DFT results

2H-tin disulfide by r2SCAN+rVV10 => formation energy -0.60 eV per atom [measured: formation enthalpy -153.6 kJ/mol (298 K)]
anti-CdCl2-type diyttrium carbide, (11-20) facet, t_film = 5.3 Å by DFT-r2SCAN => mean distance to the nearest neighbour 2.312 Å, distance between the film's outermost nuclei 3.606 Å, shortest distance between two atoms 2.273 Å
trigonal NiCuSb2 (P-3m1), (10-10) facet, t_film = 3.5 Å by PET-OMat-S (machine-learned potential) => surface energy 0.60 J/m²
rhombohedral BiFe2AlO6 (R3), neutral bismuth vacancy defect, simulation box of 40 atoms by r2SCAN+rVV10 => net spin moment of the cell 3 μB, largest spin moment on one atom 3.746 μB
C49 zirconium disilicide by DFT (LDA) => density of states within about 0.2 eV of the Fermi level 0.239 states/eV per atom
B1 scandium monosulfide by SevenNet-0 (machine-learned potential) => volume 17.8 Å³ per atom [measured: volume 17.23 Å³/atom (diffraction)]
hexagonal PbFCl (P6_3/mmc), (11-20) facet, t_film = 4.3 Å by DFT-r2SCAN => surface energy 0.25 J/m²
MoSeTe, sheet by HSE06@PBE (remark: doubtful) => ionization potential 5.58 eV
zinc-blende aluminum nitride, (110) facet, t_film = 7.7 Å by r2SCAN+rVV10 => electron affinity 2.88 eV [measured: AlN (P63mc): electron affinity 1.9 eV]
tetragonal Nb3Sb (P4_2/mmc), lead substitutional on antimony, 12.5% Pb doping, -2.4% biaxial strain in the (001) plane by DFT (LDA) => lattice constant a 5.078 Å, lattice constant c 5.318 Å, mean distance from the doped site to its 12 nearest neighbours 2.908 Å, change in volume per atom 0.525 %
tetragonal ordered CdS0.4Se0.4Te0.2 (I-4m2) by DFT-r2SCAN => formation energy -0.72 eV per atom
cubic TaWMo2 (Fm-3m) by DFT-PBEsol => density of states within about 0.2 eV of the Fermi level 0.454 states/eV per atom, mean Fermi velocity 7.352 10⁵ m/s